First-principles data

HISS predicts that intermetallic AuCd4 (I4/mmm) (remark: doubtful: this method may have relaxed the cell to another structure than the given one) has a DOS near E_F (about ±0.2 eV) of 0.248 states/eV per atom.
PBEsol predicts that HfPbGe2O8 (Cmm2) has an average electron effective mass of 0.22 m_e.
r2SCAN predicts that SrCuTeF (P4/nmm) (uniaxially strained by +1.2% along [100]) has a ΔE vs. the undeformed cell of 0.796 meV per atom and a uniaxial stress σ (positive in tension) of 1.026 GPa.
HSE06 predicts that In2Al2GaP4As (Imm2) has a computed E_gap of 2.00 eV.
PBEsol gives intermetallic CaLaIrIn (Amm2) a bulk modulus K of 59 GPa.
r2SCAN predicts that ordered Ba0.75Sr0.25 (P-6m2) (remark: without LO-TO splitting) has a highest-frequency Γ mode without LO–TO splitting of 78 1/cm.
PBEsol+D3 gives ordered In0.5Ga0.5P0.5Sb0.5 (P3m1) (remark: without LO-TO splitting) a highest-frequency Γ mode without LO–TO splitting of 335 1/cm.
HSE06 predicts that Cd3HgTe4 (R3m) (at 1 GPa) has a volume per atom of 34.5 A^3/atom.
PBEsol gives Sr2GaO3H (I4mm) a volume per atom of 13.4 A^3/atom.
rigid-ion Morse (force field) gives magnesium nickel oxide (MgNiO2) (I41/amd) ((001) in-plane biaxial strain of +2%) (remark: not the ground state; without LO-TO splitting) a highest-frequency Γ mode without LO–TO splitting of 662 1/cm.
rVV10 gives CdSbO2F (P21/m) a softest optical mode frequency at q = 0 (negative if unstable) of -35.75 1/cm.
MACE-MPA-0 (machine-learned potential) predicts that KCa2InCl6 (R3) has a volume per atom of 30.9 A^3/atom.
HSE06 gives magnesium lead tin sulfide (MgPb2SnS4) (P2/m) a volume per atom of 23.9 A^3/atom.
PBEsol gives Cs2AgAuTiS4 (C222) a polycrystalline longitudinal elastic wave velocity v_l of 3.205 km s⁻¹, a v_t (polycrystal) of 1.819 km s⁻¹ and a Debye temperature from elastic constants of 202.2 K.
PBEsol predicts that intermetallic AlZn (I41/amd) has a DOS near E_F (about ±0.2 eV) of 0.311 states/eV per atom, a mean carrier speed at the Fermi energy of 15.05 10⁵ m/s, a directionally averaged bare plasma frequency of 11.53 eV, a basal-plane Drude plasma energy ħω_p of 11.75 eV, a c-axis Drude plasma frequency of 11.08 eV and a bulk resistivity × MFP, directional mean of 6.008 10⁻¹⁶ Ω m².
PBEsol gives intermetallic ZrGa2Al (I-4m2) a softest optical mode frequency at q = 0 (negative if unstable) of 68.61 1/cm, a phonon resistivity ρ_ph perpendicular to c at room temperature of 12.03 uOhm cm, a c-axis resistivity due to electron-phonon scattering at room temperature of 13.39 uOhm cm, an electron-phonon coupling constant λ of 0.256 and an electron mean free path at room temperature of 13.07 nm.
When CdS (F-43m) is measured, the band gap is 2.42 eV (sphalerite, 298 K). mBJ gives zinc-blende CdS (F-43m) a computed E_gap of 2.60 eV.
PBEsol gives CuAt (F-43m) (remark: without LO-TO splitting) a highest-frequency Γ mode without LO–TO splitting of 130 1/cm.
In the lab, OsAsSe (P21/c) shows a density of 10.77 g/cm³ (arsenopyrite type, 298 K, X-ray density). HSE06 gives OsAsSe (P21/c) a density ρ of 10.88 g/cm3, a mean nearest-neighbor separation of 2.442 angstrom, a lattice parameter a of 6.079 angstrom, a b lattice parameter of 6.067 angstrom, a c of 6.156 angstrom and a lattice angle β of the conventional cell of 112.3 degrees.
HSE06 gives In2SnBi2 (C2/m) (+1% biaxial strain in the (100) plane, other dimensions held) a computed E_gap of 0.00 eV.
Experimentally, In0.5Al0.5P (alloy, F-43m) has a smallest direct gap of 2.69 eV (film, 5 K). LDA predicts that CuPt-type In0.5Al0.5P has a computed smallest direct gap of 1.377 eV.
LDA predicts that BaZn2P2 (P-3m1) (on the lattice of SrZn2P2) (remark: doubtful: the gap is so narrow that the bands may be inverted) has an average electron effective mass of 0.26 m_e.
In experiments on HgTe (zincblende, F-43m), the band gap is 0.0 eV (298 K, zero-gap, direct). MS-B86bl predicts that cinnabar HgTe (remark: doubtful: it relaxed to a cell whose proportions differ from the given one's by over 8%) has a computed smallest direct gap of 1.631 eV.
LAK predicts that MgTaIr2 (Fm-3m) has a volume per atom of 15.8 A^3/atom.
r²SCAN+D3(BJ) predicts that ordered Hf0.5Zr0.5SeTe (P-3m1) (under biaxial strain of +1% in the (0001) plane, other dimensions fixed) has a mean nearest-neighbor separation of 2.793 angstrom, a minimum first-shell coordination distance d_min of Hf of 2.698 angstrom and a distance from Hf to its farthest first-shell neighbor of 2.698 angstrom.
r2SCAN gives intermetallic La4Sc (R-3m) (pressurized to 2 GPa) a lattice parameter a of 3.580 angstrom, a c of 43.23 angstrom, a density ρ of 6.237 g/cm3 and a mean nearest-neighbor separation of 3.459 angstrom.
r2SCAN predicts that intermetallic BaYPt2 (Amm2) has a density ρ of 9.639 g/cm3, a mean nearest-neighbor separation of 2.932 angstrom, a lattice parameter a of 4.387 angstrom, a b lattice parameter of 3.974 angstrom, a c of 12.18 angstrom and an average nearest-neighbor distance at the 7-coordinate Ba site of 3.269 angstrom.
GW (G0W0 from r²SCAN) gives ilmenite NiTiO3 (remark: not the ground state) a computed E_gap of 3.51 eV.
r2SCAN gives ordered Mg0.4Cd0.6S (R-3m) ((10-10) in-plane biaxial strain of +2%) a volume per atom of 19.8 A^3/atom.
r²SCAN+SOC predicts that zinc tin fluoride (ZnSnF6) (R-3) has a computed E_gap of 2.86 eV.
HSE06 gives rubidium potassium palladium bromide (RbKPdBr4) (Pmmm) (pressurized to 1.5 GPa) a computed smallest direct gap of 2.586 eV.
GFN1-xTB (tight binding) predicts that wurtzite GaP (under biaxial strain of +3.6% in the (10-10) plane, other dimensions fixed) has a ΔE vs. the undeformed cell of 27.77 meV per atom and a mean in-plane normal stress in the tension-positive convention of 5.029 GPa.